First-principles data

DFT-r2SCAN predicts that Br₂Cl₄Rb₂Te (I4/mmm) (on the lattice of Cs2TeCl4Br2) has a reciprocal of the direction-averaged inverse hole effective mass of 1.437 m0.

MACE-MPA-0 (machine-learned potential) gives Ba₃Ge₂O₈Sr (Amm2) a mean atomic volume of 15.0 Å3/atom.

PET-OMat-S (machine-learned potential) gives AgAu₃Pd₄V₄ (C2) a mean atomic volume of 15.2 Å3/atom.

LAK gives AlAs₂BGaP (P1) a theoretical band gap E_g of 1.11 eV.

LAK predicts that Ge₂HfSi₂Ta₃ (Pm) (remark: doubtful: it includes the strain energy of another functional's geometry) has a heat of formation of -0.30 eV/atom.

DFT-HSE06 predicts that BaLa₂Pt (R3̄m) has a near-Fermi-level density of states (DOS, window half-width ≈ 0.2 eV) of 1.232 states/eV per atom, a Fermi-surface average of v_F of 2.018 10⁵ m/s, an isotropic shear modulus μ (Hill approximation) of 5.77 GPa, a VRH Young's modulus of 15.47 GPa, a C11 of 37.53 GPa and a C12 of 18.40 GPa.

DFT-HSE06 gives Cd₂Hg₃S₅ (R3m) (remark: doubtful: it includes the strain energy of another functional's geometry) a heat of formation of -0.28 eV/atom.

DFT-HSE06 predicts that Al₃BInN₅ (Cm) has an a of 10.08 Å, a cell length b of 3.058 Å, a unit-cell parameter c of 7.542 Å, a calculated density of 4.505 g/cc, an average distance from each atom to its closest neighbor of 1.791 Å and a β angle of the conventional unit cell of 118.7 deg.

rVV10 gives P4S9 (P21/c) (-2% uniaxial strain along [100]) a mean atomic volume of 24.6 Å3/atom. Measurements on unstrained P4S9 (P21/c) find a volume of 25.03 Å³/atom (diffraction).

CHGNet 0.3.0 (machine-learned potential) predicts that BrClH₂O₂PbSr (P3m1) (-0.8% uniaxial strain along [11-20]) has a mean atomic volume of 20.0 Å3/atom.

DFT-PBEsol predicts that Co₃NbRuTa (R3m) (remark: doubtful) has a net magnetic moment μ of 0.04 μ_B/atom.

r2SCAN+rVV10 gives PbZnSSe (R3m) (at 0.5 GPa) a reciprocal of the direction-averaged inverse hole effective mass of 0.419 m0.

DFT-r2SCAN gives HgPt₄Zn₃Zr₈ (Immm) (-1.5% biaxial strain in the (001) plane) an a of 6.279 Å, a cell length b of 7.862 Å, a unit-cell parameter c of 12.05 Å, a calculated density of 10.65 g/cc, an average distance from each atom to its closest neighbor of 2.873 Å and a minimum first-shell distance around Pt of 2.842 Å.

HSE12s gives CdZn5Te6 (P3m1) a theoretical band gap E_g of 1.98 eV.

DFT-HSE06 predicts that AsNb₉O₂₅ (P4/n) has an a of 15.69 Å, a unit-cell parameter c of 3.814 Å, a calculated density of 4.636 g/cc, an average distance from each atom to its closest neighbor of 1.821 Å, a minimum first-shell distance around Nb of 1.770 Å and a distance from Nb to its farthest first-shell neighbor of 2.310 Å.

DD-r2SCANH gives indium(II) sulfide (P6₃/mmc) a theoretical band gap E_g of 2.19 eV. Experimentally, InS (Pnnm) has a band gap of 1.9 eV (single crystal, 300 K, optical measurements).